Simulation summary

compound & space group & system & theory & remark & mean atomic volume [A^3/atom] & expt. \\
\hline
Ti0.25Zr0.75Si2 & Cmcm & random alloy & r2SCAN meta-GGA & - & 16.2 & - \\
orthorhombic Lu-Ga compound LuGa$_2$ & Imma, no. 74 & - & r2SCAN meta-GGA & - & 18.9 & - \\
monoclinic bismuth gallium oxide Bi$_2$GaO$_5$ & C2/c, no. 15 & - & r2SCAN meta-GGA & - & 15.5 & - \\
Cd$_x$Rh$_{1-x}$Se (x = 0.875) & P6$_3$mc, no. 186 & chemically disordered alloy & r2SCAN+rVV10 & - & 27.3 & - \\
Sr3Nb2O7 & I4/mmm & - & r2SCAN meta-GGA & - & 14.0 & - \\
V$_5$S$_3$Se & I4/m, no. 87 & chemically disordered alloy & r2SCAN meta-GGA & - & 16.3 & - \\
U3Si2C2 & I4/mmm & - & r2SCAN meta-GGA & - & 17.0 & - \\
LaTi0.75Pd0.25O3 & Pnma & random alloy & r2SCAN+U & The cell didn't keep the structure that is given, since its atoms moved up to 1.2 Å from their sites, so its values are those of a distorted form & 13.1 & - \\
Zr2.5Ti2.5Si3 & P63/mcm & random alloy & r2SCAN meta-GGA & - & 17.4 & - \\
monoclinic yttrium uranium selenide YUSe$_4$ & C2/m, no. 12 & - & r2SCAN+rVV10 & - & 29.9 & - \\
cubic ordered CdTe$_{0.75}$Se$_{0.25}$ & P$\bar{4}$3m, no. 215 & - & r2SCAN+rVV10 & - & 33.0 & - \\
rhombohedral lithium barium zinc fluoride Li$_4$BaZn$_3$F$_{12}$ & R32, no. 155 & - & r2SCAN meta-GGA & - & 12.9 & - \\
monoclinic calcium neptunium bromide CaNpBr$_6$ & C2/m, no. 12 & - & r2SCAN+rVV10 & - & 34.0 & - \\
Ni$_x$Mg$_{1-x}$O (x = 0.375) & Fm$\bar{3}$m, no. 225 & chemically disordered alloy & r2SCAN+U & - & 9.2 & - \\
TiNbGaC & P6$_3$/mmc, no. 194 & chemically disordered alloy & r2SCAN meta-GGA & - & 14.0 & - \\
hexagonal Cr$_2$P (dichromium phosphide) & P$\bar{6}$2m, no. 189 & - & r2SCAN meta-GGA & - & 13.2 & Cr2P (Imm2): volume 12.10 Å³/atom (diffraction) \\
monoclinic yttrium hafnium nitride Y$_5$HfN$_6$ & C2/m, no. 12 & - & r2SCAN meta-GGA & - & 14.0 & - \\
La2CoPtO6 & P21/c & - & r2SCAN+U & - & 12.6 & - \\
triclinic PdAs$_2$F$_{12}$ & P$\bar{1}$, no. 2 & - & r2SCAN+rVV10 & - & 12.2 & - \\
rhombohedral ordered In$_{1.5}$Ga$_{0.5}$O$_3$ & R$\bar{3}$, no. 148 & - & r2SCAN meta-GGA & - & 12.2 & - \\
Ru0.5Fe0.5Al6 & Cmcm & random alloy & r2SCAN meta-GGA & - & 15.1 & - \\
LuNi0.25Fe0.75O3 & Pnma & random alloy & r2SCAN+U & - & 10.8 & - \\
Ni$_x$Fe$_{1-x}$TiO$_3$ (x = 0.25) & R$\bar{3}$, no. 148 & chemically disordered alloy & r2SCAN+U & - & 10.5 & - \\
triclinic zinc gallium fluoride Zn$_2$GaF$_8$ & P$\bar{1}$, no. 2 & - & r2SCAN+rVV10 & - & 11.6 & - \\